Calculated properties

compound, symmetry, functional, volume per atom [A^3/atom], expt.
Ca3Co2Cu2P4, "P-3m1, trigonal", r2SCAN meta-GGA, 17.3, -
LiYMo2O8, I-4, r2SCAN meta-GGA, 12.2, LiYMo2O8 (P-1): volume = 13.00 Å³/atom (diffraction)
EuMnFeCmO6, "F-43m, cubic", r2SCAN+U, 11.3, -
Cs3Tl2Br7, "I4/mmm, tetragonal", r2SCAN+rVV10, 39.7, -